DFT results

trigonal KIrSe$_{2}$ (space group No. 164)
functional: optB88-vdW
volume: 23.6 Å³ per atom

cubic AgSnSb (space group No. 216), +1.5% uniaxial strain parallel to [001]
functional: r²SCAN+rVV10
volume: 26.0 Å³ per atom

orthorhombic VCr$_{3}$ (space group No. 71)
functional: HSE
volume: 11.5 Å³ per atom

Si3C (space group Imm2), -3% biaxial strain in the (001) plane
functional: r²SCAN
volume: 14.3 Å³ per atom

tetragonal germanium phosphide
functional: GGA-PBEsol
volume: 17.5 Å³ per atom
observed: GeP (C2/m): volume 20.75 Å³/atom (90 K, diffraction)

tetragonal CoPdCu$_{2}$N (space group No. 123), -3% (001) biaxial strain
functional: GGA-PBEsol
volume: 10.6 Å³ per atom

monoclinic In$_{2}$Al$_{2}$N$_{3}$P (space group No. 8), +1% uniaxial strain parallel to [001]
functional: HSE
volume: 15.1 Å³ per atom

monoclinic Pb$_{2}$CaMoO$_{6}$ (space group No. 12)
functional: SevenNet-0+D3(BJ) (machine-learned potential)
volume: 14.4 Å³ per atom